Simulation summary

LiTb3MgNi3 in Cm, No. 8 by r2SCAN meta-GGA -> volume 20.6 Å³ per atom
matlockite (PbClF) in P4/nmm by r²SCAN+rVV10 -> volume 20.0 Å³ per atom [experiment: volume = 20.31 Å³/atom (diffraction)]
Ba3Y2O5Se in Pmm2, No. 25 by r2SCAN meta-GGA -> volume 20.4 Å³ per atom
CsCu4Se3 in P4/mmm, No. 123 by r2SCAN meta-GGA -> volume 21.1 Å³ per atom